Simulation summary

[r2SCAN+rVV10] GaAlCl4 in I41/a: net magnetization = 0.00 μB per atom
[r2SCAN+rVV10] YB3O6 in Pca2_1: static εr = 12.2
[r²SCAN] Bi2Sb2Te3 in R-3m: mass density = 7.18 g/cc, signed distance to the hull of all other phases (positive above) = 13 meV/atom, atomization energy per atom = 2.53 eV per atom, DOS at EF = 0.02 per eV per atom
[anisotropic Eliashberg theory in PBEsol] LaGaAl in P-6m2: superconducting critical temperature Tc (anisotropic Migdal–Eliashberg) = 1.1 K
[an independent-particle absorption spectrum (r2SCAN, shifted to HSE06's gap)] Na2SnI4 in Fmmm, gap: HSE06, wavelength: 589, thickness: 500: calculated blueshift of the optical absorption onset from the electronic band gap = 0.17 eV, index of refraction at 589 nm = 2.49, birefringence at 589 nm = 0.294
[r²SCAN] CdZnGe2O6 in C2/c: enthalpy of formation = -1.70 eV per atom
[a calculation of effective masses (r2SCAN on HSE06's structure, without spin-orbit coupling)] BaCN2 in I4/mcm: direction-averaged hole mass = 1.04 mₑ, electron DOS mass = 0.79 mₑ, smallest principal value of the conduction-band effective mass tensor = 0.37 mₑ, electron effective mass in the heaviest direction = 1.21 mₑ, splitting between the lowest and next conduction bands at the conduction band minimum = 2.41 eV, valence-band DOS effective mass = 1.44 mₑ
[r2SCAN, harmonic] SrNiSi3 in I4mm, element: Ni: single-axis r.m.s. atomic displacement √⟨u²⟩ of Ni at T = 298 K (r2SCAN meta-GGA) = 0.071 Å
[r²SCAN] Ir2FeGa in Fm-3m: enthalpy of formation = -0.35 eV per atom
[r²SCAN] Pd3Cu2Zn in P-3m1: electrical resistivity of a square nanowire 8 nm wide at room temperature (r2SCAN) = 9.8 μΩ cm
[HSE06] YAgO2 in R-3m: calculated electronic band gap = 3.82 eV
[PBEsol] Li2PtO2 in Immm: net magnetization = 0.00 μB per atom
[r²SCAN] NaCa4Al3O9 in R-3 (remark: without LO-TO splitting): highest phonon wavenumber at q = 0 (without LO–TO splitting) = 913 cm-1
[Boltzmann equation in PET-OMat, on a structure that the potential relaxed and DFT didn't] Nd2Ge2O7 in P2_1/c, temperature: 300: ratio of coherences' conductivity κC to total lattice thermal conductivity at room temperature (Boltzmann equation, machine-learned force field) = 20 %, relative weight of the four-phonon channel in the scattering of phonons that carry heat, from MLIP-based Boltzmann transport at room temperature = 3 %, MFP below which phonons contribute 50% of κ_lat at room temperature (ML potential, BTE) = 13.3 nm
[r²SCAN] Li2Pd in P-3m1, non-spin-polarized: V/N = 13.9 A^3/atom; vs observed: Li2Pd (P6/mmm): volume 14.02 Å³/atom (diffraction)
[r²SCAN] Zr5CuBi3 in P6_3/mcm: mass density = 9.66 g/cc, signed distance to the hull of all other phases (positive above) = -68 meV/atom, atomization energy per atom = 4.84 eV per atom, DOS at EF = 0.50 per eV per atom